First-principles data

| Formula | Symmetry | System | Theory | Remark | Result | experiment |
|---|---|---|---|---|---|---|
| B2 ZnAu | Pm-3m, no. 221 | - | revPBE | - | computed bandgap energy 0.00 eV | band gap = 0 eV (CsCl type, a metal, no gap) |
| Al$_{2}$In | P-3m1, no. 164 | - | PET-MAD-S 1.6 (machine-learned potential) | - | average volume per atom 19.2 Å³/atom | - |
| thortveitite-type cadmium pyrovanadate(110) surface | - | 5.5 Å thick film | r2SCAN meta-GGA | - | VBM depth below vacuum 7.58 eV | - |
| rock-salt vanadium carbide | - | neutral missing C atom (Va$_\text{C}$), C-rich environment, 32 atoms per supercell | DFT (PBEsol) | - | formation energy E$_{f}$ -0.47 eV | - |
| titanium monoboride (TiB) | Pnma, no. 62 | - | r2SCAN meta-GGA | - | lattice parameter along the a axis 6.102 Å; b 3.048 Å; unit cell dimension c 4.555 Å | a = 6.14, b = 3.06, c = 4.57 Å (polycrystal, Debye-Scherrer X-ray powder diffraction, on the paper's own axes) |
| BiSbTe$_{3}$ | R3m, no. 160 | two-dimensional crystal, 1L | PBE+D3 | - | EA 4.25 eV | - |
| ZnSiN2 | P3m1 | - | DFT (PBE) | doubtful: it includes the strain energy of another functional's geometry | ΔH$_{f}$ -0.40 eV atom⁻¹ | - |
| orthorhombic iron disulfide | - | neutral S on the Fe site (S$_\text{Fe}$), S-rich environment, 24 atoms per supercell | r²SCAN+rVV10 | doubtful: it includes the strain energy of another functional's geometry | formation energy E$_{f}$ 4.30 eV | - |
| α-quartz SiO2 | P3221 | - | SevenNet-0 (machine-learned potential) | - | ΔH$_{f}$ -2.84 eV atom⁻¹ | formation enthalpy = -910.94 kJ/mol (alpha, 298 K) |
| rhombohedral Al4C3 | R-3m | (11-20) surface, 8.3 Å film | DFT-LDA | doubtful: it includes the strain energy of another functional's geometry | surface energy per unit area 2.10 J/m2 | - |
| AgTeSe2 | I4/mmm | - | DFT (PBEsol) | doubtful: the cell and its end members may not have kept one structure | alloy formation enthalpy from the Im-3m parent compounds AgTe$_{3}$ and AgSe$_{3}$ -27.35 meV/atom | - |
| D019 Cd$_{3}$Mg(0001) surface | P6$_{3}$/mmc, no. 194 | 7.6 Å thick film | r2SCAN meta-GGA | doubtful: it includes the strain energy of another functional's geometry | surface energy per unit area 0.54 J/m2 | - |
| HfTiO4 | Pmmm | - | DFT (PBEsol) | - | computed bandgap energy 1.95 eV | HfTiO4 (orthorhombic, Pbcn): optical gap = 3.42 eV (film, as deposited, indirect allowed transition, XPS Hf:Ti 0.48:0.52, optical absorption) |
| GaMg$_{2}$Be$_{9}$ | P-62m, no. 189 | - | r2SCAN meta-GGA | - | ΔH$_{f}$ 0.36 eV atom⁻¹ | - |
| AgSr$_{2}$O$_{4}$ | I4/mmm, no. 139 | - | WC | - | computed bandgap energy 0.00 eV | - |
| chalcopyrite MgSiAs2 | I-42d | - | r²SCAN+rVV10 | - | computed bandgap energy 1.47 eV | band gap = 1.83 eV |